Simulation summary

Mg2Y2AgAu3 (space group I4mm) by MACE-MPA-0 (machine-learned potential) → isotropic aggregate VS 1.747 km s⁻¹, θD from elastic constants 210.6 K
Rb6Na2Au4Bi3Sb (space group Cm) by PET-OMat-S+D3(BJ) (machine-learned potential) → isotropic aggregate VS 1.021 km s⁻¹, θD from elastic constants 104.7 K
Fe3CoPt2Ni6 (space group Pm) by EAM (force field) → isotropic aggregate VS 2.197 km s⁻¹, θD from elastic constants 327.2 K
MgTiO3 (space group P-1) by DFT-PBEsol → isotropic aggregate VS 3.374 km s⁻¹, θD from elastic constants 463.4 K; vs observed: MgTiO3 (R-3): Debye temperature = 687 K (from elastic constants, from the density and sound velocities measured by Liebermann); MgTiO3 (ilmenite structure, R-3): transverse speed of sound = 4.49 km/s (polycrystal)